DFT results

Compound  Space group  System  experimental value  Theory  Result
ZrSnSe₄  Imm2  -  -  r2SCAN  compression modulus 21 GPa
Sr₂GeSe₂S₂  Ama2  -  -  a thermal average over PBEsol's bands (fitted to HSE06's, with spin-orbit coupling)  conduction-band conductivity mass m*σ based on HSE06 band energies 0.544 m_0; hole transport effective mass m*σ from HSE06 bands 1.386 m_0
Ca2SnO4  Pbam  -  -  r2SCAN with independent particles and HSE06's gap, at 589 nm  birefringence at 589 nm (if below the direct band gap) 0.036; refractive index n at 589 nm (below the direct band gap) 1.89
Ca2ZrN2  P-3m1  -  -  r2SCAN+rVV10  average volume per atom 17.2 A^3/atom
Sc₆CoSb₂  P-62m  -  -  r2SCAN  mass per unit volume 4.82 g/cm^3; formation energy with respect to competing phases 11 meV per atom; E_coh 4.43 eV atom⁻¹; DOS(EF) 0.60 per eV per atom
CrB-type VB  -  -  -  PBEsol  intrinsic (phonon-limited) resistivity along the easy transport direction at room temperature 7.93 uOhm cm; ratio of the largest to the smallest principal resistivity 1.51; Ziman resistivity ρe-ph at T = 77 K 0.31 uOhm cm; temperature coefficient of the phonon-limited resistivity at room temperature 0.496 % per K; electron momentum relaxation time at room temperature (Drude model) 30.8 fs; DFT-PBEsol intraband plasma frequency 4.20 eV
Gd2Sn2O7  Fd-3m  -  band gap = 4.9 eV (experimental value quoted from Pei et al.)  HSE06  calculated direct band gap 4.53 eV
Cs2Th3Te6  C2/m  -  -  r2SCAN  ρph(300 K) along the best-conducting direction (r2SCAN) 274.98 uOhm cm
Mg₂InSbN₄  Pmn2₁  -  -  HSE06  calculated direct band gap 2.29 eV; mass per unit volume 5.12 g/cm^3; formation energy with respect to competing phases 84 meV per atom
TlBaVO₄  Pnma  -  -  r2SCAN  compression modulus 53 GPa
MgHg2CdSe4  I-42m  -  -  r2SCAN+rVV10  compression modulus 52 GPa
Zr₄CuO₂  Cmcm  -  -  r2SCAN  compression modulus 172 GPa
Cd₂SnSiAs₄  I-4  -  -  r2SCAN+rVV10  mass per unit volume 5.41 g/cm^3; formation energy with respect to competing phases 2 meV per atom; E_coh 3.08 eV atom⁻¹
CuGa₃P₂Se₂  P-4m2  temperature: 300, bands: hse06, carriers: electrons, doping: 19  -  perturbation theory (r2SCAN)  ion-clamped dielectric constant passed to AMSET 9.4
Mg₂GeSe₄  Pnma  -  -  r2SCAN+rVV10  mass per unit volume 4.38 g/cm^3; formation energy with respect to competing phases -21 meV per atom; E_coh 3.63 eV atom⁻¹
LiMgAs  F-43m  -  -  r2SCAN+rVV10  average volume per atom 19.4 A^3/atom